Calculated properties

InMg (space group P4/mmm) by r2SCAN -> volumetric mass density 5.089 g cm⁻³, nearest-neighbor distance averaged over all atoms 3.155 Å, lattice constant a 3.229 Å, c lattice constant 4.355 Å, average Mg-site bond length (12 nearest neighbors) 3.180 Å; vs experimental value: a = 3.239, c = 4.392 Å (diffraction)
Be5Zr (space group P6/mmm) by LDA+SOC -> calculated energy band gap 0.00 eV
alpha′-CoFe, -2% (111) biaxial strain by HSE06 -> density of states within about 0.2 eV of the Fermi energy 0.135 states/eV per atom, degree of spin polarisation around EF 65.22 %, highest spin magnetic moment among all atomic sites 3.317 μB, energy relative to the unstrained structure 12.16 meV per atom, mean in-plane normal stress in the tension-positive convention -8.774 GPa; vs experimental value: unstrained CoFe (ordered CsCl type, Pm-3m): ordered moment = 3.05 μB (for Fe, approximate)
HfV5C3N3 (space group P3m1) by MACE-MPA-0 (machine-learned potential) -> average volume per atom 9.4 Å³ per atom
BiSeCl (space group P21/m) by SevenNet-0+D3(BJ) (machine-learned potential) (remark: without LO-TO splitting) -> maximum zone-center phonon frequency (no LO-TO splitting) 173 cm-1
RbLaSnBr6 (space group P312), +1% (11-20) biaxial strain by r2SCAN -> average volume per atom 42.2 Å³ per atom
InAlN2 (space group P3m1), at 5 GPa by PBEsol -> calculated energy band gap 1.00 eV; vs experimental value: Al0.5In0.5N (alloy, wurtzite, P63mc): optical gap = 2.56 eV (film, sputtered on sapphire, degenerate n-type 10^20-10^21 cm-3, Burstein-Moss shifted)
CsK2BiF6 (space group R3), at 1.5 GPa by evGW@r²SCAN -> calculated energy band gap 8.71 eV
Rb3AuO (space group Pm-3m), constrained to the K3AuO lattice by PBEsol -> density of states within about 0.2 eV of the Fermi energy 0.442 states/eV per atom
Hf2S (space group P63/mmc), +1.2% uniaxial strain along [11-20] by LDA -> energy relative to the unstrained structure 1.050 meV per atom, stress along the uniaxial loading direction (positive for tension) 1.850 GPa
Lu4Pt4AlGa (space group C2/m) by PBEsol -> average volume per atom 19.4 Å³ per atom
Ba3Sr3P3ICl2 (space group Cm) by PET-OMat-S (machine-learned potential) -> G_VRH 14.80 GPa, E_VRH 37.43 GPa, frequency of the highest optical mode at Γ in the computed cell 240.9 cm-1, BaSrPCl–BaSrPI mixing energy (R3m endmembers as reference) 13.61 meV per atom, VRH Poisson's ratio 0.265, isotropic aggregate VP 3.495 km s⁻¹
MgSc2Hf (space group P4/mmm) by HSE06 -> average volume per atom 23.6 Å³ per atom
As5P3 (space group P3m1), +3% [11-20] uniaxial strain by vdW-DF-cx -> average volume per atom 22.8 Å³ per atom
Ta5Re (space group P4/mmm) by HSE06 (remark: without LO-TO splitting) -> maximum zone-center phonon frequency (no LO-TO splitting) 195 cm-1
MgLa2Al (space group Fm-3m) by PET-OMAD-S (machine-learned potential) (remark: without LO-TO splitting) -> maximum zone-center phonon frequency (no LO-TO splitting) 200 cm-1